DFT results

Formula  Symmetry  Case  Method  Result  measured
beta-silicon nitride  P63/m  uniaxially strained by +3.6% along [11-20]  PET-OMat-S (machine-learned potential)  mean atomic volume 10.8 Å³/atom  unstrained Si3N4 (P63/m): volume 10.39 Å³/atom (200 K, diffraction)
NbW2MoS8  P3m1  +2% biaxial strain in the (0001) plane  PBE+D3(BJ)  theoretical electronic band gap 0.00 eV  -
bismuth aluminum oxide (BiAl3O6)  R3  -  MACE-MPA-0 (machine-learned potential)  E_f -2.59 eV/atom  -
rock-salt NaCl  Fm-3m  -  DFT (PBE)  bulk elastic modulus 24 GPa  bulk modulus 24 GPa (300 K)
As2 Ga1 In2 P1  P3m1  -  HSEsol  theoretical lowest direct band-gap energy E_dir 0.618 eV  -
aluminum  -  -  DFT (r2SCAN)  C44 44.77 GPa  C44 28.5 GPa (cubic, single crystal, 298 K)
BaSrNb2O6  P4/mmm  -  DFT (PBE)  mean atomic volume 13.7 Å³/atom  -
gallium aluminum arsenide (Ga3AlAs4)  P3m1  -  DFT (r2SCAN)  a-axis length 3.999 Å; cell length c 13.18 Å; ρ_calc 4.877 g/cm^3; mean nearest-neighbour distance 2.453 Å  -